DFT-LDA gives an ultrathin sheet of ScSbSe₂Te (R3m) (1 ML) a formation enthalpy of -0.78 eV per atom.

DFT (PBE) gives the (001) surface of Ti2NbCN2 (Immm) (4.6 Å film) a surface energy per unit area of 2.50 J/m2.

DFT (PBEsol) predicts that Hg2As3I (C2/c) has a lowest ω_opt(Γ) (< 0 if imaginary) of 23.86 1/cm.

PET-OMat-S (machine-learned potential) predicts that a neutral Cu vacancy (VCu) in CsCl-type CuPd (32-atom supercell, Cu-rich conditions) has a defect formation energy of 1.26 eV.

DFT (PBEsol) gives zinc-blende aluminum phosphide a unit cell dimension a of 5.471 Å. Measurements on it find a = 5.467 Å.

AIREBO (force field) gives a neutral lattice vacancy (VC) in diamond (carbon) (relative to the pure elements, supercell of 54 atoms) a defect formation energy of 6.95 eV. As measured, C (graphite, P63/mmc) has a vacancy formation energy of 7 eV.

MACE-MPA-0+D3(BJ) (machine-learned potential) predicts that GaInScN₃ (P2₁/m) has a formation enthalpy of -0.70 eV per atom.

PBE+D3 gives a sheet of 2H-SnS2 (P-3m1) (3 layers) an ionization energy of 6.91 eV. As measured, SnS2 (P-3m1) has an ionisation energy of 6.44 eV (single crystal, 300 K, slight surface contamination, possible band bending, XPS).

DFT (PBEsol) gives Na3Li5O4 (P-43m) a crystal density of 2.203 g/cm^3, an avg. NN distance rNN of 2.135 Å, a unit cell dimension a of 5.019 Å, an avg. distance from Li to its 4 NNs of 2.151 Å and an avg. distance from Na to its 4 NNs of 2.215 Å.

MACE-MPA-0 (machine-learned potential) gives the (11-20) surface of KBiS2 (R-3m) (8.3 Å film) a surface energy per unit area of 0.27 J/m2.

DFT (PBEsol) predicts that the (1 1 0) surface plane of NaC (sodium carbide) (I4₁/acd) (7.1 Å thin film) has an EA of 1.62 eV.

DFT (PBE) gives NbSnS4 (P2/m) a D(E) averaged from about 0.4 eV below to about 0.4 eV above EF of 0.353 states/eV per atom.

r2SCAN+D3(BJ)-ATM gives InGaSb2 (Cm) (remark: doubtful: it includes the strain energy of another functional's geometry) a formation enthalpy of 0.01 eV per atom.

PET-OMat-S (machine-learned potential) predicts that CuGaTe₂ (copper gallium telluride) (R3̄m) has an average volume per atom of 23.0 Å^3/atom.

r2SCAN meta-GGA gives N substituting for O (site 2 of 4) in HfZrO4 (Pc) (12.5% N) a unit cell dimension a of 5.137 Å, a b-axis lattice constant of 5.225 Å, a cell parameter along the c axis of 5.337 Å, a ⟨dNN⟩ (dopant site, 4-fold coordination) of 2.260 Å and a volume change per atom of 1.740 %.

SCAN gives CsKB6H6 (F-43m) an average volume per atom of 14.1 Å^3/atom.

Stillinger-Weber (force field) gives cubic cadmium sulphide(1 1 0) surface (F4̄3m) (12.5 Å thin film) a surface energy per unit area of 0.92 J/m2.

DFT-LDA predicts that PdCoNi5AgIn4 (Pmm2) has a D(E) averaged from about 0.4 eV below to about 0.4 eV above EF of 0.877 states/eV per atom, a DOS spin polarization near EF of -13.35 % and a largest on-site spin moment of 0.712 μ_B.

DFT-LDA predicts that Zn₂CdMg₂Te₅(0 1 0) surface (Imm2) (8.9 Å thin film) has an EA of 3.68 eV.

DFT (PBEsol) predicts that the (100) surface of SnSi3 (P2/m) (22.8 Å film, hydrogen-capped) has an EA of 4.10 eV.

DFT (PBEsol) gives the (001) surface of TiNbN2 (I41/amd) (4.3 Å film) an avg. NN distance rNN of 2.117 Å, a film thickness t from the outermost nuclear positions of 2.365 Å and a minimum distance between any two atoms of 2.097 Å.

PBE0 gives SnTiSr₂O₆ (P4/mmm) a calculated bandgap of 4.95 eV.

DFT-LDA gives a Fe atom occupying a Ga lattice site (FeGa) (site 2 of 2) in AlGa₂In₃N₆ (P3m1) (1/6 substitution) (remark: doubtful: the moment doesn't fit the electron count, so bands are partly filled on this k-mesh) a total magnetic moment per cell of 4.896 μ_B and a largest on-site spin moment of 3.651 μ_B.

LAK predicts that WO₃ (tungsten(VI) oxide) (Pm3̄m) has a calculated widest gap in the density of states around EF of 0.969 eV and a calculated HOMO-LUMO energy gap ΔEHL of 0.969 eV. When WO3 (P21/c) is measured, the band gap is 2.7 eV.

MACE-MPA-0+D3(BJ) (machine-learned potential) gives the (11-20) surface of CsRbClI (R3m) (7.7 Å film) a surface energy per unit area of 0.32 J/m2.

DFT (PBE) predicts that tetragonal barium tungstate has an average volume per atom of 17.6 Å^3/atom.

DFT (PBEsol) gives a neutral Cu vacancy (VCu) in Al₈Cu₄Y (Immm) (supercell of 26 atoms) a D(E) averaged from about 0.4 eV below to about 0.4 eV above EF of 0.277 states/eV per atom.

r2SCAN+D3(BJ) predicts that GaAlInN₃ (Cc) has a total (electronic + ionic) dielectric constant of 10.2.

vdW-DF-cx gives TaNb3N4O4 (Cm) an energy relative to the composition-weighted average of TaNO and NbNO in their C2/m forms of 4.401 meV atom⁻¹.

RPBE predicts that PdPtSi₂ (Pmc2₁) (remark: doubtful: it includes the strain energy of another functional's geometry) has a formation enthalpy of -0.50 eV per atom.

vdW-DF predicts that a neutral Si vacancy (VSi) in CuNiSi (F4̄3m) (relative to the pure elements, supercell of 24 atoms) (remark: doubtful: it includes the strain energy of another functional's geometry) has a defect formation energy of 2.18 eV.

r2SCAN meta-GGA gives AlAgCo(112̄0) surface (P3m1) (7.0 Å thin film) a calculated bandgap of 0.00 eV.